Computed values

We ran PBE+D3(BJ) on As2Se3 (arsenic triselenide) [C2/m, #12] (biaxial ε_∥ = +1.5%, (100) plane) and found that its unit-cell parameter a is 13.14 Å, its length of lattice vector b is 3.805 Å, its lattice parameter c is 9.417 Å, its density is 5.495 g/cm3, its mean NN distance is 2.538 Å and its shortest bond length from Se to its first coordination sphere is 2.460 Å. When As2Se3 (C2/m) is measured, a = 13.37, b = 3.73, c = 9.31 Å (powder, diffraction, on the paper's own axes). When unstrained As2Se3 (amorphous) is measured, the density is 4.58 g/cm³ (298 K).

When Ag2Nb2O3Se3 [R3] (at 8 GPa) is calculated with SevenNet-l3i5 (machine-learned potential), the volume per atom is 16.9 Å³ per atom.

We ran PET-OMat-S (machine-learned potential) on B2 ZnSc [Pm-3m] and found that its volume per atom is 18.9 Å³ per atom. In experiments on it, the volume is 18.80 Å³/atom (diffraction).

When Hf2Zr3Pb [P-6m2] (on the lattice of Hf2Zr3Ga) is calculated with DFT (PBEsol), the mean NN distance is 3.046 Å and the mean distance d_avg of the 12 nearest atoms from the Pb site is 3.127 Å.

When CoB (cobalt monoboride) [Pnma, #62] (external pressure of 20 GPa) is calculated with DFT-LDA (remark: doubtful), the electronic DOS in a window of about ±0.2 eV centered on the Fermi energy is 0.136 states/eV per atom.

We ran rev-vdW-DF2 on W3MoSe7Te [P3m1] (+3% uniaxial strain along [1-100]) and found that its ⟨ε_⊥⟩ is -0.564 %.

When cubic Heusler Mn3Ge [Fm-3m] is calculated with AM05 (remark: doubtful), the electronic DOS in a window of about ±0.2 eV centered on the Fermi energy is 0.786 states/eV per atom, the average v_F is 1.826 10⁵ m/s, the near-E_F spin polarization is 86.44 %, the largest local magnetic moment (spin contribution) is 2.558 μB and the relative energy vs. the P63/mmc polymorph is -78.04 meV atom⁻¹. Experimentally, Mn3Ge (P63/mmc) has an ordered moment of 2.5 μB (for Mn, roughly, at 100 K, by neutron diffraction, on a powder).

When Bi2Te3 [R-3m] (+1.6% biaxial strain in the (0001) plane, other dimensions held) is calculated with DFT-LDA, the E_strain is 5.225 meV atom⁻¹ and the ⟨σ_∥⟩ (tension positive) is 1.518 GPa.

When ZrPdGe2Si2 [C2, #5] (same cell size and shape as ZrNiGe2Si2) is calculated with DFT (PBE), the electronic DOS in a window of about ±0.2 eV centered on the Fermi energy is 0.471 states/eV per atom.

When Ti2GaP3 [P-6m2, #187] is calculated with DFT-LDA (remark: doubtful), the electronic DOS in a window of about ±0.2 eV centered on the Fermi energy is 0.334 states/eV per atom.

We ran DFT (PBEsol) on Nb2TiVO8 [Cm, #8] (-1.5% axial strain in the [010] direction) and found that its largest local magnetic moment (spin contribution) is 1.653 μB, its E_strain is 1.755 meV atom⁻¹ and its axial stress under uniaxial loading (tensile positive) is -3.450 GPa.

When IrCu3Al8 [C222, #21] (biaxial ε_∥ = -3%, (010) plane) is calculated with DFT (PBE), the volume per atom is 14.7 Å³ per atom.

When ScIn2AlO6 [Cm] is calculated with DFT (PBE), the formation energy from the elements is -2.29 eV atom⁻¹.

We ran HSE06@PBE on a sheet of In3GaSe4 (+2.4% uniaxial strain in its plane, at right angles to a shortest lattice vector) and found that its theoretical bandgap energy is 1.92 eV.

We ran BLYP on SnTi3S8 [P-4, #81] (same cell size and shape as SnTi3Se8) (remark: doubtful: it relaxed to a cell whose proportions differ from the given one's by over 8%) and found that its theoretical min. direct gap is 1.178 eV.

We ran HSE06@PBE on alpha-quartz SiO2 [P3221] and found that its theoretical min. direct gap is 7.880 eV. Experimentally, SiO2 (P42/mnm) has an optical gap of 8.75 eV (single crystal, 290 K, optical absorption threshold).

When ordered Sc0.5In0.5N [R-3m, #166] (biaxial ε_∥ = +2%, (0001) plane) is calculated with LAK, the volume per atom is 12.7 Å³ per atom.

When CoPt [Pm-3m, #221] is calculated with WC, the formation energy from the elements is 0.12 eV atom⁻¹. Experimentally, CoPt (P4/mmm) has a formation enthalpy of -26.8 kJ/mol (ordered).

We ran DFT (PBEsol) on SnGe2SiO8 [Immm, #71] and found that its formation energy from the elements is -1.94 eV atom⁻¹.

When stannite-type CuZn2GaS4 (-1% axial strain in the [001] direction) is calculated with DFT (PBEsol) (remark: doubtful), the mean electronic dielectric constant ε_∞ is 7.253 and the isotropically averaged refractive index n(λ → ∞) is 2.693.

When ScYAl2O6 [P-3m1] is calculated with GW (G0W0 from PBE), the theoretical min. direct gap is 5.937 eV.

We ran PET-OMat-S (machine-learned potential) on CoCrTe4 [P2_1/c, #14] (remark: without LO-TO splitting) and found that its ω_max(Γ) is 315 cm-1.

We ran DFT (PBE) on Ge3HfO8 [Immm, #71] (+0.75% axial strain in the [010] direction) and found that its electron effective mass is 0.23 m0.

When double perovskite Ca2TiSiO6 (-1.2% axial strain in the [001] direction) is calculated with DFT (PBE), the density is 4.016 g/cm3, the mean NN distance is 1.971 Å, the shortest bond length from Ti to its first coordination sphere is 1.926 Å, the maximum first-shell bond length around titanium is 1.955 Å and the ⟨ε_⊥⟩ is 0.328 %.